First-principles data

| compound | space group | system | method | remark | result | observed |
|---|---|---|---|---|---|---|
| Ti5Al2C3 | R-3m, No. 166 | under biaxial strain of +3% in the (0001) plane | r²SCAN | - | density of states N(E) averaged over approximately EF ± 0.2 eV 0.277 states/eV per atom | - |
| rock-salt NaBr | - | - | WC | - | E_f -1.67 eV/atom | formation enthalpy = -361 kJ/mol (compiled standard enthalpy) |
| rock-salt SrSe | - | - | SevenNet-l3i5+D3(BJ) (machine-learned potential) | - | B0 46 GPa | bulk modulus = 45 GPa |
| AgNiPBr | R3m, No. 160 | - | GGA-PBE | - | density of states N(E) averaged over approximately EF ± 0.2 eV 0.630 states/eV per atom; average Fermi velocity 2.706 10⁵ m/s | - |
| In3GaO6 | R3 | +2% biaxial strain in the (0001) plane | DFT-LDA | - | mean atomic volume 11.7 A^3/atom | - |
| YSc2GaN4 | I4/mmm | on the lattice of YSc2InN4 | GGA-PBEsol | - | c33 208.6 GPa; c44 121.6 GPa; νH 0.226; polycrystalline P-wave velocity 7.440 km/s; shear sound speed (polycrystalline) 4.426 km/s; θD from the mean sound velocity 630.7 K | - |
| TlI-type SnS | - | under biaxial strain of -1.5% in the (100) plane | GGA-PBE | - | calculated direct band gap 1.085 eV | unstrained SnS (alpha-SnS, orthorhombic Pnma): smallest direct gap = 1.39 eV (single crystal, 27 K, spectroscopic ellipsometry) |
| RhCo | Imma, No. 74 | - | GGA-PBEsol | - | total magnetic moment per atom 0.95 Bohr magnetons per atom | - |
| Ta2NbCo9 | P4/mmm, No. 123 | - | SevenNet-0 (machine-learned potential) | - | mean atomic volume 12.1 A^3/atom | - |
| TaWCo4 | F-43m, No. 216 | in the ferromagnetic phase | DFT-LDA | - | total magnetic moment per atom 0.00 Bohr magnetons per atom | - |
| alpha-Ga2O3 | R-3c | - | GGA-PBE | - | harmonic average of the effective mass of holes over crystal directions 1.405 mₑ | - |
| wurtzite Si0.5Ge0.5 | - | +2.4% axial strain in the [11-20] direction | Tersoff (force field) | - | mean atomic volume 21.6 A^3/atom | - |
| NbTiN2 | P-6m2, No. 187 | - | GGA-PBE | - | density of states N(E) averaged over approximately EF ± 0.2 eV 0.489 states/eV per atom; average Fermi velocity 3.478 10⁵ m/s | - |
| VNbSi4 | C2/m, No. 12 | - | SevenNet-0 (machine-learned potential) | without LO-TO splitting | highest optical phonon frequency at Γ 323 cm-1 | - |
| Si | C2/m, No. 12 | - | Tersoff (force field) | - | min. optical phonon freq. at Γ (imag. as negative) 95.26 cm-1 | - |
| CaPbZr2O6 | P4/mmm, No. 123 | - | MACE-MPA-0 (machine-learned potential) | - | mean atomic volume 14.6 A^3/atom | - |
| Pb4C3Ge | P-4m2, No. 115 | - | PBE+D3(BJ) | - | min. optical phonon freq. at Γ (imag. as negative) 28.70 cm-1 | - |
| PtCo2Ni | P3m1, No. 156 | -0.8% axial strain in the [1-100] direction | GGA-PBEsol | - | mean atomic volume 11.8 A^3/atom | - |
| Ba2ScSbO6 | P4/mmm, No. 123 | - | GGA-PBEsol | - | B0 142 GPa | - |
| TiN | - | +1% [110] uniaxial strain, lateral dimensions fixed | GGA-PBEsol | - | ⟨dNN⟩ 2.102 Å; minimum distance from N to its nearest neighbors 2.102 Å; d_max from N to its first coordination shell 2.113 Å | - |
| TiO2 | P3_121, No. 152 | - | GGA-PBE | - | static k value 8.5 | TiO2 (tetragonal): static permittivity = 100 (at 1 MHz) |
| Mg2TiGeO6 | R3, No. 146 | under biaxial strain of +1% in the (0001) plane | BLYP | - | calculated band gap Eg 3.07 eV | - |
| MoZrN2 | P-6m2, No. 187 | - | r2SCAN+SOC | - | mean atomic volume 10.9 A^3/atom | - |
| CrFeCo4Ge2 | R-3m, No. 166 | - | GGA-PBEsol | doubtful: the average over energy may be far from the value at the Fermi level itself, and can even change the other way | density of states N(E) averaged over approximately EF ± 0.2 eV 0.533 states/eV per atom; spin polarization ratio near the Fermi energy 26.13 % | - |